Calculated properties

LDA gives Cd$_{2}$MgS$_{2}$Se (space group P3m1) (-2.4% biaxial strain in the (11-20) plane) (remark: without LO-TO splitting) a highest zone-center phonon of 365 cm-1.

GFN1-xTB (tight binding) predicts that Ga$_{3}$AlSbP$_{3}$ (space group R3m) (remark: without LO-TO splitting) has a highest zone-center phonon of 365 cm-1.

PBEsol predicts that NbSiC$_{2}$ (space group P3m1) (remark: without LO-TO splitting) has a highest zone-center phonon of 713 cm-1.

vdW-DF-C09 predicts that CoFeF$_{4}$ (space group Cmmm) (-1.6% uniaxial strain along [010]) (remark: without LO-TO splitting) has a highest zone-center phonon of 471 cm-1.

MACE-MPA-0 (machine-learned potential) gives PbMgCd$_{2}$ (space group P6$_{3}$/mmc) (remark: doubtful: it relaxed to a cell whose proportions differ from the given one's by over 8%; without LO-TO splitting) a highest zone-center phonon of 179 cm-1.

rev-vdW-DF2 predicts that manganese chloride (space group P$\bar{3}$m1) (on the lattice of NiCl2) (remark: without LO-TO splitting) has a highest zone-center phonon of 285 cm-1. In the lab, unstrained MnCl2 (R-3m) shows a highest zone-centre phonon of 234.5 cm⁻¹ (298 K, A1g mode, Raman).

GFN1-xTB (tight binding) gives TaWMo2S8 (space group P3m1) (remark: doubtful: it relaxed to a cell whose proportions differ from the given one's by over 8%; without LO-TO splitting) a highest zone-center phonon of 441 cm-1.

r2SCAN predicts that rock-salt zirconium mononitride (space group Fm$\bar{3}$m) (remark: without LO-TO splitting) has a highest zone-center phonon of 489 cm-1.

PBE predicts that Ruddlesden-Popper Sr2TiO4 (space group I4/mmm) (+2% biaxial strain in the (110) plane) (remark: without LO-TO splitting) has a highest zone-center phonon of 518 cm-1. Measurements on unstrained Sr2TiO4 (I4/mmm) find a highest zone-centre phonon of 578 cm⁻¹ (powder, Raman).

PBEsol predicts that GaInP$_{2}$ (space group P$\bar{4}$m2) (on the lattice of InGaAs2) (remark: without LO-TO splitting) has a highest zone-center phonon of 291 cm-1. Measurements on unstrained GaInP2 (alloy, F-43m) find a highest zone-centre phonon of 372 cm⁻¹ (infrared transmission).

PBEsol gives bismuth antimonate (space group Cmmm) (-0.8% biaxial strain in the (001) plane) (remark: without LO-TO splitting) a highest zone-center phonon of 702 cm-1. When unstrained BiSbO4 (C2/c) is measured, the highest zone-centre phonon is 783 cm⁻¹ (powder, Raman).

EAM (force field) gives Co$_{6}$MoTa (space group P4/mmm) (remark: without LO-TO splitting) a highest zone-center phonon of 290 cm-1.

LDA predicts that wurtzite indium(III) antimonide (remark: without LO-TO splitting) has a highest zone-center phonon of 180 cm-1. In the lab, InSb (zinc blende, F-43m) shows a highest zone-centre phonon of 180 cm⁻¹ (Raman spectroscopy).

PBEsol predicts that GaIn$_{3}$Sb$_{4}$ (space group R3m) (remark: without LO-TO splitting) has a highest zone-center phonon of 203 cm-1.

SevenNet-0 (machine-learned potential) predicts that NbHf$_{2}$Sr$_{3}$O$_{9}$ (space group P$\bar{3}$m1) (remark: without LO-TO splitting) has a highest zone-center phonon of 759 cm-1.

PBE predicts that B13C2 (space group R-3m) (remark: without LO-TO splitting) has a highest zone-center phonon of 1540 cm-1.